First-principles data

| Crystal | Space group | System | observed | Functional | Remark | Result |
|---|---|---|---|---|---|---|
| Ca3MoO6 | R-3 | - | - | HSE12s | - | calculated minimum vertical band gap 4.375 eV; Hill shear modulus 56.19 GPa; polycrystalline Young's modulus (Hill) 146.0 GPa; second-order elastic constant C11 212.3 GPa; second-order elastic constant C12 75.54 GPa; second-order elastic constant C13 86.20 GPa |
| BaCaBiAsO6 | R3 | using the BaCaBiSbO6 cell parameters | - | hybrid DFT (HSE06) | - | calculated minimum vertical band gap 3.407 eV |
| ordered Ta0.5Nb0.5W | Fm-3m | - | - | DFT (r2SCAN) | - | ΔE_f -0.07 eV atom⁻¹ |
| lithium niobate-type magnesium titanium trioxide | - | biaxially strained by -1% in the (10-10) plane | unstrained MgTiO3 (R-3): volume 10.25 Å³/atom (diffraction) | optPBE-vdW | - | V/N 10.4 A^3/atom |
| TaRhAu2 | P4/mmm | - | - | PET-OMAD-S (machine-learned potential) | doubtful: it relaxed to a cell whose proportions differ from the given one's by over 8%; without LO-TO splitting | highest Γ-point phonon frequency 168 cm⁻¹ |
| trigonal silver fulminate (AgNCO) | R-3 | at 4 GPa | AgNCO (R-3) at ambient pressure: volume 16.27 Å³/atom (diffraction) | PBE0 | - | V/N 15.2 A^3/atom |
| HfW2TiO8 | Cmmm | - | - | DFT (PBEsol) | - | V/N 11.3 A^3/atom |
| Y3AuCu2 | P4/mmm | - | - | hybrid DFT (HSE06) | without LO-TO splitting | highest Γ-point phonon frequency 159 cm⁻¹ |
| Sc2InN3 | Immm | biaxially strained by +1.6% in the (010) plane | - | DFT (r2SCAN) | - | elastic strain energy 6.385 meV atom⁻¹; mean in-plane stress σ_∥ (positive = tensile) 5.455 GPa |
| W2MoPt | P4/mmm | - | - | PET-MAD-S 1.6 (machine-learned potential) | - | V/N 15.5 A^3/atom |
| Ca2Au2PSb | P3m1 | at a pressure of 3 GPa | - | DFT (PBEsol) | - | density of states N(E) averaged over approximately E_F ± 0.2 eV 0.069 states/eV per atom |
| La2Cu | P-3m1 | - | - | DFT (PBEsol) | doubtful | average v_F 3.689 10⁵ m/s; intraband plasma frequency ω_p (isotropic average) 4.116 eV; ab-plane unscreened plasma frequency 3.817 eV; direction-averaged ρλ 14.32 10⁻¹⁶ Ω m²; in-plane ρλ product 16.55 10⁻¹⁶ Ω m² |
| NaCdPSe4 | I-4 | - | - | DFT (PBEsol) | - | lowest optical phonon frequency at Γ (imaginary shown as negative) 15.74 cm⁻¹; mean electronic dielectric constant ε_∞ 5.283; orientationally averaged refractive index in the long-wavelength limit 2.299; extraordinary minus ordinary refractive index -0.016 |
| strontium monoaluminate | Pnma | - | SrAl2O4 (P21): formation enthalpy -2338.9 kJ/mol, or -3.463 eV/atom (298 K) | DFT (r2SCAN) | - | ΔE_f -3.16 eV atom⁻¹ |
| ordered Zr0.75Ti0.25S2 | R-3m | at a pressure of 2 GPa | - | r2SCAN+rVV10 | - | calculated energy gap 0.50 eV |
| Si2CGe | P-4m2 | at a pressure of 7.5 GPa | - | DFT (r2SCAN) | - | change in cell volume -5.295 % |
| Pb3HgSe3Te | R3m | - | - | DFT (PBEsol) | - | lowest optical phonon frequency at Γ (imaginary shown as negative) 38.80 cm⁻¹ |
| LiScI4 | P2/m | - | - | evGW+BSE | - | binding energy E_bind of the lowest momentum-direct exciton 0.798 eV; excitation energy of the lowest-lying bright excitonic state 3.887 eV; refractive index at 589 nm including excitonic effects 2.032 |
| Li3AlGa2O6 | P-31m | - | - | DFT (r2SCAN) | - | orientationally averaged effective hole mass (harmonic average) 1.217 m_e |
| Mn2CSb | P63/mmc | - | - | r2SCAN+SOC | - | calculated energy gap 0.00 eV |
| LiCuGa2Se4 | I-4 | under uniaxial strain of +0.75% in the [110] direction | - | HISS | - | calculated energy gap 2.55 eV |
| W2NbIr | Ama2 | - | - | PET-OMAD-S (machine-learned potential) | - | lowest optical phonon frequency at Γ (imaginary shown as negative) 83.82 cm⁻¹ |
| zinc monoxide | P3m1 | biaxially strained by -1.2% in the (0001) plane | unstrained ZnO (P63mc): band gap 3.37 eV (300 K) | DD-RSH-CAM | - | calculated minimum vertical band gap 3.807 eV |
| NaAuS3 | C2/c | - | - | PET-OMat-S (machine-learned potential) | - | V/N 25.7 A^3/atom |